Simulation summary

HSE06 hybrid DFT gives Bi2O2S (Pnnm) a calculated E_gap of 1.55 eV.
HSE06 hybrid DFT gives N12P5Sr9 (C2/m) a calculated E_gap of 1.44 eV.
HSE06 hybrid DFT gives CoCsSe3Y (Cmcm) a calculated E_gap of 2.21 eV.
HSE06 hybrid DFT predicts that PbFCl-type FNdS (remark: 4f levels left out) has a calculated E_gap of 2.07 eV. In experiments on FNdS (P4/nmm), the optical gap is 2.6 eV (tetragonal, PbFCl type, diffuse reflectance).
HSE06 hybrid DFT predicts that DyIS (Pmmn) (remark: 4f levels left out) has a calculated E_gap of 3.40 eV.
r2SCAN meta-GGA gives Sr4CaPtTl2 (Fmmm) a calculated E_gap of 0.00 eV.
HSE06 hybrid DFT predicts that MgRb2Te4 (I-42d) has a calculated E_gap of 1.42 eV.
r2SCAN meta-GGA gives PdSn4 (Ccce) a calculated E_gap of 0.00 eV.
r2SCAN meta-GGA predicts that CoLuO3 perovskite (Pnma) has a calculated E_gap of 1.14 eV.
HSE06 hybrid DFT gives B3CN3 (R3m) a calculated E_gap of 5.23 eV.
HSE06 hybrid DFT predicts that CuBS2 (I-42d) has a calculated E_gap of 2.77 eV. When it is measured, the band gap is 3.61 eV (powder, UV-Vis diffuse reflectance).
HSE06 hybrid DFT gives CsK2Cd3As3 (P63/mcm) a calculated E_gap of 0.53 eV.
HSE06 hybrid DFT predicts that Lu3N4U (I4/mmm) has a calculated E_gap of 0.00 eV.
r2SCAN+rVV10 predicts that AgLi5S3 (Imm2) has a calculated E_gap of 3.04 eV.
r2SCAN+rVV10 predicts that F4K2Pd (C2/m) has a calculated E_gap of 2.52 eV.
r2SCAN+U gives CoI6 (I-4) a calculated E_gap of 1.58 eV.